Calculated properties

[r2SCAN meta-GGA] cubic Laves phase Pt2Ca, (111) facet, outermost layer Ca, subsurface 3 Pt: work function Φ = 2.04 eV
[r2SCAN+rVV10] hexagonal Ge2Sb2Te5 [No. 164], (10-10) facet, outermost layer Te (out of SbTe2), subsurface SbTe (out of SbTe2) and Ge2Te: work function Φ = 4.72 eV; vs measured: Ge2Sb2Te5 (metastable rock salt, Fm-3m): work function = 5.1 eV (film, (111) face, laser photoemission)
[r2SCAN meta-GGA] Mg3BaGe2 [No. 12], (001) facet, outermost layer Mg, subsurface Ge: work function Φ = 3.95 eV
[r2SCAN meta-GGA] TbCo2Si2 [I4/mmm], (101) surface, ending in Si over Co: work function Φ = 4.91 eV
[r2SCAN meta-GGA] kagome SnFe [No. 191], (10-10) facet, outermost layer SnFe, subsurface Sn: work function Φ = 4.38 eV; vs measured: SnFe (hexagonal kagome (alternating Fe3Sn and Sn2 layers), P6/mmm): work function = 4.1 eV (film, (0001) face, secondary electron cut-off photoemission)
[r2SCAN+rVV10] Bi3Sr5 [No. 193], (0001) facet, outermost layer 2 Sr, subsurface Sr3Bi3: work function Φ = 2.66 eV
[r2SCAN meta-GGA] Mn3FeB4 [Pm], (100) surface, ending in half a plane of MnB over FeB: work function Φ = 4.64 eV
[r2SCAN meta-GGA] Ga8As7N [No. 216], (111) facet, outermost layer Ga, subsurface As3N: work function Φ = 5.60 eV
[r2SCAN+rVV10] Ge2Te2S [No. 36], (001) facet, outermost layer Ge, subsurface S (out of TeS) and Te: work function Φ = 4.66 eV
[r2SCAN meta-GGA] V2TaO6 [No. 136], (100) facet, outermost layer 3 O, subsurface TaV2: work function Φ = 5.90 eV
[r2SCAN meta-GGA] RhNi4Nb [No. 216], (111) facet, outermost layer Rh, subsurface Ni: work function Φ = 4.89 eV
[r2SCAN meta-GGA] LuB2C2 [No. 127], (100) facet, outermost layer B, subsurface C: work function Φ = 5.81 eV
[r2SCAN meta-GGA] Ir2LaB2C [No. 139], (110) facet, outermost layer 2 Ir, subsurface LaB2C: work function Φ = 4.18 eV
[r2SCAN meta-GGA] ZnRhZr [No. 63], (010) facet, outermost layer Rh, subsurface Zr: work function Φ = 3.83 eV
[r2SCAN meta-GGA] In2CuAsS2 [No. 119], (103) facet, outermost layer half a plane of In, subsurface S: work function Φ = 5.30 eV
[r2SCAN+rVV10] CaY4Bi5 [Immm], (010) surface, ending in CaY4Bi5 over CaY4Bi5: work function Φ = 4.56 eV